Task: estimate the r²SCAN result for ScZr2C2N [P-3m1].
Answer: calculated band gap 0.00 eV

Task: estimate the r²SCAN result for Ti$_3$Co$_4$Sb$_3$ [#44].
Answer: shear modulus 80 GPa and Young's modulus 205 GPa

Task: estimate the r²SCAN result for BaPbHf$_2$O$_6$ [#225].
Answer: bulk modulus 179 GPa

Task: estimate the r2SCAN+rVV10 result for BiGaF$_8$ [#12].
Answer: net magnetic moment 0.00 μB per atom

Task: estimate the r²SCAN result for a (110) slab of G-phase Ta$_6$Co$_{16}$Si$_7$.
Answer: surface energy 2.64 J/m²

Task: estimate the r²SCAN result for CsTi$_6$Ru$_8$Os$_8$Al$_8$As$_2$ [#123].
Answer: volume 15.7 Å³ per atom

Task: estimate the r2SCAN+rVV10 result for Tc$_5$Ge$_2$As$_5$ [#118].
Answer: net magnetic moment 0.16 μB per atom

Task: estimate the r²SCAN result for Ni$_4$ZnGa$_3$ [#65] (slab: large).
Answer: adsorption energy of H by r2SCAN -0.48 eV, adsorption energy of Cl by r2SCAN -1.06 eV and adsorption energy of H less that of Cl by r2SCAN 0.58 eV

Task: estimate the r2SCAN+rVV10 result for PdGaF$_7$ [#2].
Answer: bulk modulus 41 GPa

Q: What does G0W0 from r2SCAN, before the exciton give for GaAlGe$_5$O$_{13}$ [#2]?
A: The calculated band gap by G0W0, before the exciton is 5.01 eV.

Task: estimate the r²SCAN result for TiNb$_2$Co$_2$NiSi$_3$ [#14].
Answer: calculated band gap 0.00 eV

Q: What does r2SCAN+rVV10 give for a (010) slab of GdCuHg$_7$Cd$_3$Te$_4$Se$_8$ [#1]?
A: The surface energy is 0.29 J/m².

Task: estimate the a Pourbaix diagram (r2SCAN, with tabulated energies of ions and oxides) result for ScMg$_5$ [#156] (pH: 7).
Answer: driving force to decompose in water at pH 7 and 0 V 4.49 eV per atom, share of its atoms other than O and H that dissolve or leave as gas at pH 7 and 0 V 83 % and volume of the solids with oxygen that it turns into at pH 7 and 0 V, over its own 0.2

Q: What does r²SCAN give for a (100) slab of CaBe$_2$Al$_2$N$_4$ [#83]?
A: The surface energy is 1.52 J/m².

Task: estimate the r²SCAN result for YFeNiSi2 [I-4m2].
Answer: density 5.73 g/cm³, energy above competing phases 10 meV/atom, cohesive energy 5.27 eV/atom and states at Fermi level 0.55 per eV per atom

Q: What does r²SCAN give for Mg$_5$Rh$_4$Hg$_2$ [#123]?
A: The density is 8.54 g/cm³, the energy above competing phases is 32 meV/atom, the cohesive energy is 3.23 eV/atom and the states at Fermi level is 0.37 per eV per atom.